Compound; Symmetry; Case; Theory; Remark; Calculated bandgap energy [eV]; lab value
CaYCu2Ga4; Amm2; (010) surface, 10.6 Å film; HSE06; -; 0.00; -
La2IrPd; Amm2; (0 1 0)-oriented surface, thickness t = 5.9 Å; r2SCAN; -; 0.00; -
RhCu; I41/amd; -; LDA; -; 0.00; -
Ti2MoNi; P4/mmm; (1 1 0)-oriented surface, thickness t = 4.4 Å; optB88-vdW; -; 0.00; -
NiCuTe; P4/nmm; (0 0 1)-oriented surface, thickness t = 5.8 Å; SCAN+rVV10; -; 0.00; -
Ir3Rh; P63/mmc; (0001) surface, 4.4 Å film; r2SCAN; -; 0.00; -
CoPt2Cu; P4/mmm; (1 1 0)-oriented surface, thickness t = 3.8 Å; PBEsol+DMFT; -; 0.00; -
NbPd2; -; (110) thin film, approximately 9 Å thick, with Ta on the outermost Nb sites; vdW-DF3-opt1; -; 0.00; -
LaCu2InO4; P-3m1; -; r2SCAN; -; 0.69; -
rock-salt MgSe; Fm-3m; -; AM05; -; 1.80; MgSe (zinc blende, F-43m): band gap 4.05 eV (300 K)
SrYSb; I4/mmm; -; PBEsol; -; 0.00; -
SrLaCo; Cmcm; -; HSE06; -; 0.00; -
UGe3; Pm-3m; (111) surface, 9.6 Å film; PBEsol; -; 0.00; bulk UGe3 (Pm-3m): band gap 0 eV (a metal, no gap)
IrCo2Al; P4/mmm; -; PBEsol; -; 0.00; -
Zr6AlAs2; -; (10-10) thin film, with a thickness of about 13 Å, orientation given in the ordered crystal's own axes; HISS; -; 0.00; -
V6W5Mo; Immm; (0 0 1)-oriented surface, thickness t = 6.4 Å; r2SCAN; -; 0.00; -
Sb2O3; Pccn; (001) surface, 5.4 Å film; HSE06@PBE; -; 1.35; bulk Sb2O3 (orthorhombic, Pccn): optical gap 3.3 eV
MgSc2Au4In; -; (11-20) thin film, ~12 Å thick ({110} of the parent cubic lattice), outermost In replaced by Al; HSE06; -; 0.00; -
SrLaCoH6; F-43m; (1 1 0)-oriented surface, thickness t = 5.1 Å; HSE06; doubtful; 0.52; -
IrPdCuGa; F-43m; (110) surface, 10.6 Å film; HSE06; -; 0.00; -
MgHN; Ama2; (1 1 0)-oriented surface, thickness t = 3.5 Å; HISS; -; 3.70; -
LaPdCuSn2; P4/nmm; (1 0 0)-oriented surface, thickness t = 4.5 Å; PBEsol; -; 0.00; -
Zr3SSe5; Cm; -; HSE06+D3; -; 1.14; -
BaGa5; P6/mmm; (10-10)-oriented surface, thickness t = 7.9 Å; r2SCAN; -; 0.00; -